Calculated properties

Calculations on Laves phase CsBi2 (Fd-3m) with GGA-PBEsol yield an a-axis lattice constant of 9.626 angstrom. Measurements on it find a = 9.76 Å (C15 Cu2Mg type).

Calculations on cubic Ru3Sn7 (Im-3m, cubic) with r2SCAN+rVV10 yield an a-axis lattice constant of 9.361 angstrom. When Ru3Sn7 (Im-3m) is measured, a = 9.353 Å (293 K, diffraction).

With LAK, we obtain for orthorhombic SrZrO3 (Pnma, orthorhombic) an a-axis lattice constant of 5.887 angstrom, a unit cell dimension b of 8.271 angstrom and a c lattice constant of 5.839 angstrom. In experiments on it, a = 4.101 Å (perovskite, on the paper's own axes).

Calculations on Be3Al2Si6O18 beryl with AM05 yield an a-axis lattice constant of 9.258 angstrom and a c lattice constant of 9.254 angstrom. As measured, it has a = 9.209, c = 9.19 Å (beryl).

With revPBE+D3, we obtain for orthorhombic Cs2Sb (Pnma, orthorhombic) an a-axis lattice constant of 16.090 angstrom, a unit cell dimension b of 6.380 angstrom and a c lattice constant of 11.275 angstrom. Experimentally, Cs2Sb (Pnma) has a = 15.985, b = 6.319, c = 10.995 Å (diffraction, on the paper's own axes).

With r2SCAN+D3, we obtain for α-Cd3P2 (P4_2/nmc, tetragonal) an a-axis lattice constant of 8.735 angstrom and a c lattice constant of 12.253 angstrom. In the lab, it shows a = 8.746 Å (tetragonal, 300 K).

Calculations on Au (Fm-3m) with HSE yield an a-axis lattice constant of 4.126 angstrom. Experimentally, it has a = 4.08 Å (fcc).

With MS2, we obtain for cubic KF (Fm-3m, cubic) an a-axis lattice constant of 5.331 angstrom. In experiments on it, a = 5.35 Å (experimental value quoted from Bührer).

Calculations on cubic IrSn2 (Fm-3m, cubic) with B3LYP yield an a-axis lattice constant of 6.447 angstrom. Experiment gives IrSn2 (Fm-3m) a = 6.34 Å (fluorite, 298 K).

Calculations on orthorhombic CrOCl (Pmmn, orthorhombic) with r2SCANh yield an a-axis lattice constant of 3.188 angstrom, a unit cell dimension b of 3.856 angstrom and a c lattice constant of 8.027 angstrom. In experiments on it, a = 3.179 Å (on the paper's own axes).

Calculations on chalcopyrite CuGaSe2 (I-42d) with r2SCAN+D3 yield an a-axis lattice constant of 5.577 angstrom and a c lattice constant of 11.036 angstrom. Experimentally, it has a = 5.618 Å.

Calculations on D022 NbAl3 (I4/mmm, tetragonal) with optB88-vdW yield an a-axis lattice constant of 3.849 angstrom and a c lattice constant of 8.647 angstrom. In the lab, it shows a = 3.832, c = 8.597 Å (D0_22, polycrystal, about 0.9 at.% Ni dissolved, X-ray diffraction).